formula, space group, case, functional, remark, result, experiment
tulameenite (CuPt2Fe), -, point defect V_{Fe} (q = 0), r²SCAN, -, change of the net moment by a vacancy 4.5 μB, -
M'-TaYO4, -, point defect H_{i}, r²SCAN, -, binding energy of one added H atom -2.25 eV; volume that one added H atom takes up 5.8 Å³; change of the cell's net moment with one H atom added 1 μB, -
orthorhombic Ta2TiC3, No. 71, isolated Cu impurity, r²SCAN, -, heat of solution of Cu 2.42 eV; heat of solution of Cu at saturation 2.42 eV; change of volume by one atom of Cu 8.3 Å³; excess of the heat at saturation over that from the element 0.00 eV, -
monoclinic GaMg3AgTe5, No. 4, -, r2SCAN+rVV10, -, net magnetic moment 0.00 μB/atom, -
cubic Al4Cu3Ni, No. 229, -, r²SCAN, -, bulk modulus 149 GPa, -
MgBe4Se2S3, C2, -, "HSE06 with spin-orbit coupling where it matters, averaged at 300 K, over all directions", -, mean hole mass in HSE06 0.88 mₑ, -
orthorhombic Cu4CeBa2O8, No. 65, -, r²SCAN, -, formation energy -1.94 eV/atom, -
cubic Al23Cu6Co21Si4, No. 215, -, r²SCAN, -, volume 11.6 Å³/atom, -
tetragonal SnGa4Sb2Te, No. 121, -, r2SCAN+rVV10, -, calculated band gap 0.46 eV, -
rhombohedral Zr2Y5N6F2, No. 166, -, r2SCAN+rVV10, -, volume 13.6 Å³/atom, -
orthorhombic Sn5InPt3, No. 44, temperature: 1200, PET-MAD, -, "difference between the largest and the smallest expansion along the cell's axes, from 300 K to 1200 K, in dynamics under a universal potential 0.3 10⁻⁶/K", -
Li4Sr3Mg2Sb2S4, P-3m1, (01-13) surface, r2SCAN+rVV10, -, surface energy 0.44 J/m2, -
monoclinic Sr3ONF(001) surface, No. 11, -, "HSE06, as a correction to r2SCAN", -, electron affinity by HSE06 0.20 eV; ionisation energy by HSE06 at the most stable face 2.93 eV, -
BiAlS3, Pm, -, r2SCAN+rVV10, -, shear modulus 16 GPa; Young's modulus 41 GPa, -
Cu2ZnSiSe4, I-4, -, HSE06, -, calculated least direct gap 1.93 eV; calculated band gap with spin-orbit coupling 1.86 eV, "Cu2ZnSiSe4 (wurtz-stannite, Pmn21): smallest direct gap = 2.35 eV (300 K), band gap = 2.2 eV (indirect, E parallel to c, extrapolated to 0 K)"
monoclinic Sn3ZnO7(10-1) surface, No. 10, -, r²SCAN, -, surface energy 1.14 J/m2, -
Li5Y5Al4Si2P4N20, I-4, -, "PBEsol, at the ground state's structure", -, estimated depth of Ce³⁺'s 5d level below the conduction band 0.82 eV, -
hexagonal Sn4KCs3P4, No. 186, -, HSE06, -, calculated least direct gap 1.10 eV; calculated band gap with spin-orbit coupling 1.09 eV, -
triclinic Ga2Zn2S5, No. 1, -, r²SCAN, -, bulk modulus 52 GPa, -
tetragonal Au2TiHf(001) surface, No. 99, slab: large, r²SCAN, -, adsorption energy of F by r2SCAN -1.20 eV, -
trigonal Sb2Te, No. 164, -, r2SCAN+D4, -, volume 31.7 Å³/atom, -
bridgmanite (MgSiO3), Pnma, (120) surface, r²SCAN, -, surface energy 1.14 J/m2, -
monoclinic Sn3O4, No. 14, -, r²SCAN, -, formation energy -1.59 eV/atom, -
tetragonal CoPrSi, No. 129, -, r²SCAN, 4f levels left out, calculated band gap 0.00 eV, -
HfSiAs, I4/mmm, -, r²SCAN, -, net magnetic moment 0.00 μB/atom, -
orthorhombic W26C27, No. 38, -, r²SCAN, -, net magnetic moment 0.00 μB/atom, -
Ga5Al3GeO14, Cm, -, r²SCAN, -, shear modulus 94 GPa; Young's modulus 241 GPa, -
orthorhombic GaInS2, No. 36, -, r2SCAN+rVV10, -, volume 23.9 Å³/atom, -
tetragonal BeCdTe2, No. 122, -, HSE06, -, calculated band gap 2.73 eV, -
rhombohedral Os4TaHfSc2(10-10) surface, No. 166, -, r²SCAN, -, work function 3.76 eV, -
orthorhombic AgF, No. 63, -, rev-vdW-DF2, -, volume 14.4 Å³/atom, AgF (Fm-3m): volume = 14.89 Å³/atom (diffraction)
tetragonal TiHf2GeO8, No. 82, -, r2SCAN+rVV10, -, net magnetic moment 0.00 μB/atom, -